When PtSnTe (Pca21) is calculated with PET-OMAD-S (machine-learned potential), the lowest optical phonon at the zone centre (negative if imaginary) is 63.23 cm⁻¹.

When the (101) surface of tetragonal Hf5MoRu4 (No. 123) (thickness t = 6.3 Å) is calculated with r²SCAN, the mean distance to the nearest neighbour is 2.617 Å, the distance between the film's outermost nuclei is 5.540 Å and the shortest distance between two atoms is 2.567 Å.

When the (010) surface of monoclinic Fr2Na3I5 (No. 12) (thickness t = 7.4 Å) is calculated with HSE06, the electron affinity is 1.91 eV.

When a rhodium-on-palladium substitution (Rh_Pd) in C11b Ti2Pd (substituted fraction x = 1/9) is calculated with r²SCAN+SOC (remark: doubtful: it includes the strain energy of another functional's geometry), the substitution energy is -0.51 eV.

We ran HSE06 on the (100) surface of orthorhombic ScZr2In3 (No. 65) (thickness t = 8.8 Å) (remark: doubtful: it includes the strain energy of another functional's geometry) and found that its surface energy is 1.26 J/m².

We ran HSE06 on orthorhombic Na4C4PN3 (No. 42) and found that its formation energy is 0.03 eV per atom.

We ran optPBE-vdW on BaPt3 (R-3m) and found that its computed band gap is 0.00 eV.

We ran MVS on the (100) surface of tetragonal LiSrBi (No. 129) (thickness t = 9.6 Å) and found that its ionization potential is 3.50 eV.

When the (10-10) surface of trigonal Mg2Ir3Sb (No. 164) (thickness t = 15.3 Å) is calculated with r²SCAN+SOC (remark: doubtful: it includes the strain energy of another functional's geometry), the surface energy is 1.56 J/m².

We ran r²SCAN+D3(BJ)-ATM on a bismuth-on-sulfur substitution (Bi_S) (site 2 of 3) in rhombohedral Cd3Zn4S3Te4 (No. 160) (substituted fraction x = 1/9) (remark: doubtful: it includes the strain energy of another functional's geometry) and found that its substitution energy is 2.89 eV.

We ran r²SCAN+SOC on the (100) surface of monoclinic ScBiS3 (No. 11) (thickness t = 12.2 Å) (remark: doubtful: it includes the strain energy of another functional's geometry) and found that its surface energy is 0.56 J/m².

When a neutral vacancy on the indium sublattice (v_In) in cubic V6MnIn (No. 200) (32-site supercell, all Δμ = 0 relative to the elemental phases) is calculated with r²SCAN, the formation energy is 2.95 eV.

We ran HSE06 on hexagonal Mo5Ge3C (No. 193) and found that its density of states within about 0.4 eV of the Fermi level is 0.521 states/eV per atom.

We ran PBEsol on CsCl-type HfRu and found that its formation energy is -0.79 eV per atom. In the lab, HfRu (Pm-3m) shows a formation enthalpy of -183.6 kJ/mol (calorimetry).

We ran PBEsol on the (100) surface of tetragonal Y4Al2O (No. 139) (thickness t = 11.4 Å) and found that its density of states within about 0.2 eV of the Fermi level is 0.828 states/eV per atom.

We ran HSE06 on the (101) surface of ZrCo2Ni4 (I4/mmm) (11.0 Å film) (remark: doubtful) and found that its work function is 4.53 eV.

When a neutral arsenic-on-antimony antisite (As_Sb) in trigonal InAl3As3Sb (No. 156) (32-site supercell, all Δμ = 0 relative to the elemental phases) is calculated with r²SCAN, the formation energy is -0.80 eV.

We ran PBEsol on a neutral vacancy on the carbon sublattice (V_C) (site 1 of 4) in trigonal SnSi3C2Ge2 (No. 156) (48-site supercell, all Δμ = 0 relative to the elemental phases) and found that its formation energy is -0.15 eV.

When a neutral Nb vacancy (site 4 of 5) in Nb14WFe (P4/mmm) (32-atom cell) is calculated with HSE06, the density of states within about 0.4 eV of the Fermi level is 0.842 states/eV per atom, the spin polarisation near the Fermi level is -2.82 % and the largest spin moment on one atom is 3.089 μB.

We ran PBEsol on a neutral vacancy on the germanium sublattice (V_Ge) (site 1 of 2) in monoclinic SnGe3O8 (No. 10) (48-site supercell, all Δμ = 0 relative to the elemental phases) and found that its formation energy is 11.87 eV.

We ran HSE06 on orthorhombic ScTaNi4Ga2 (No. 38) and found that its volume is 13.8 Å³ per atom.

We ran MS0 on tetragonal SnS2 (No. 122) and found that its computed band gap is 2.48 eV. In experiments on SnS2 (2H, P-3m1), the band gap is 2.2 eV (indirect).

We ran MS-B86bl on the (100) surface of perovskite ZnGeO3 (No. 62) (thickness t = 10.1 Å) and found that its computed smallest direct gap is 1.951 eV.

We ran r²SCAN on a slab model of the (110) surface of Ru4CuAl5 (approximately 9 Å thick, {310} in cubic notation, with nickel replacing the outermost ruthenium) and found that its work function is 4.31 eV.